First-principles data

Formula	Symmetry	System	Theory	Remark	Result	measured
Pb2MgSnS4	Pmm2	-	DFT (r2SCAN)	-	energy of formation -0.79 eV/atom	-
Mg4NiGdGe2	R-3m, #166	-	MACE-MPA-0 (machine-learned potential)	-	energy of formation -0.26 eV/atom	-
C4HClN2S2	P21/c	-	HSEsol	-	calculated band gap 2.34 eV	-
CV2	Pbcn	+2% uniaxial strain along [100]	DFT (r2SCAN)	-	longest distance from V to its first shell of neighbours 2.039 Å; mean transverse strain -0.528 %	-
scheelite-type YVO4	I41/a	-4.5% uniaxial strain along [001]	WC	-	calculated smallest direct gap 2.858 eV	unstrained YVO4 (I41/amd): band gap = 3.5 eV (host of activated phosphor)
TeSe	P1	-	HSE06+D3	-	volume 31.5 Å³/atom	-
CH7N7O4	Pc, #7	P = 3 GPa	CHGNet 0.3.0+D3(BJ) (machine-learned potential)	doubtful: it relaxed to a cell whose proportions differ from the given one's by over 8%	volume 7.8 Å³/atom	CH7N7O4 (Pc) at ambient pressure: volume = 9.59 Å³/atom (293 K, diffraction)
Li2AgTaSeS3	Cm	Cm order with 100% unlike pairs	DFT-PBEsol	-	volume 27.3 Å³/atom	-
Sn3In3Ag4	P3m1, #156	-	DFT-PBEsol	-	energy of formation -0.01 eV/atom	-
Co3RhO	Pm-3m, #221	-	DFT (r2SCAN)	-	net moment 1.26 μB/atom	-
PdCr3	Pm-3n, #223	-	DFT (r2SCAN)	-	volume 12.3 Å³/atom	-
Na2BaBe2F8	R-3m	-	hybrid DFT (HSE06)	-	energy of formation -3.42 eV/atom	-
alpha-CrSr2O4	-	ferromagnetic alignment	DFT (r2SCAN)	-	volume 12.9 Å³/atom	CrSr2O4 (Pna21): volume = 14.80 Å³/atom (diffraction)
CrMo2Zr2C5	R3m, #160	ε_[0001] = +2%, uniaxial	r2SCAN+rVV10	-	calculated band gap 0.00 eV	-
Ga4CdAs4Se	R3m, #160	-	DFT-PBEsol	-	calculated band gap 0.25 eV	-
Ba2AsH	P4/nmm, #129	-	vdW-DF3-opt2	without LO-TO splitting	top optical phonon 933 cm-1	-
Hg2Cd5S7	R3m, #160	-	hybrid DFT (HSE06)	-	calculated band gap 1.38 eV	-
Hf3VCo4	P4/mmm	+1% biaxial strain in the (001) plane	DFT (r2SCAN)	-	density of states within about 0.2 eV of the Fermi level 0.411 states/eV per atom; spin polarisation near the Fermi level 66.92 %; largest spin moment on one atom 1.450 μB; energy relative to the unstrained cell 2.628 meV/atom; mean in-plane stress, positive in tension 2.786 GPa	-
MnCdSSe	Pmm2, #25	ferromagnetic order	DFT-PBEsol	-	calculated band gap 0.00 eV	-
W7Mo2	P-3m1, #164	-	RPA@r2SCAN	-	energy of formation 0.01 eV/atom	-
Al4MgLi	F-43m, #216	-	OFR2	-	volume 18.2 Å³/atom	-
GaRh2Sc	Cmcm, #63	-	DFT (r2SCAN)	doubtful: it includes the strain energy of another functional's geometry	energy of formation -0.84 eV/atom	-
Al2CdTe4	P-42m, #111	at the lattice parameters of ZnAl2Te4	DFT (r2SCAN)	-	bulk modulus 45 GPa	-
Al3TiTa4	Fmmm, #69	at the lattice parameters of Zr4TiAl3	DFT-PBEsol	-	density of states within about 0.2 eV of the Fermi level 0.974 states/eV per atom	-
Sr3NiSb2O9	P-3m1	-	PET-OMat-S (machine-learned potential)	without LO-TO splitting	top optical phonon 764 cm-1	-
Ga3PtY4	Imm2, #44	P = 2 GPa	r2SCAN+SOC	-	density of states within about 0.2 eV of the Fermi level 0.611 states/eV per atom	-
Al2In3P4As	Imm2, #44	-	DFT (r2SCAN)	-	shear modulus (Hill average) 39.33 GPa; Young's modulus (Hill average) 100.3 GPa; Poisson's ratio (Hill average) 0.276; Vickers hardness (empirical estimate) 5.939 GPa; longitudinal speed of sound in a polycrystal 5.537 km/s	-
C13H10N4Te5	C2	-	r2SCAN+D3(BJ)	-	energy of formation 0.14 eV/atom	-
Zn2Mg2SSe2Te	Amm2, #38	-	MACE-MPA-0 (machine-learned potential)	-	shear modulus (Hill average) 18.12 GPa; Young's modulus (Hill average) 48.01 GPa; Poisson's ratio (Hill average) 0.325; longitudinal speed of sound in a polycrystal 4.199 km/s; transverse speed of sound in a polycrystal 2.140 km/s; elastic Debye temperature 240.8 K	-
87R-silicon carbide	-	(0001) biaxial strain, ε = +2.4%	mBEEF	doubtful: the result may have an error that comes from the set-up or the analysis	hole mass (harmonic mean over directions) 0.509 m_e	unstrained SiC (4H, P63mc): hole mass = 1 m_e (density-of-states)
Ni4RuPt3	Pmm2, #25	-	AM05	doubtful: it includes the strain energy of another functional's geometry	energy of formation 0.01 eV/atom	-
ordered W0.75Mo0.25O3	I4mm, #107	ε_[100] = +1.2%, uniaxial	TASK	-	onset of strong absorption (10 per μm) 2.402 eV; reflectance at 589 nm 24.04 %; refractive index at 589 nm 2.910; refractive index at 193 nm 1.319; extinction coefficient at 193 nm 1.158	-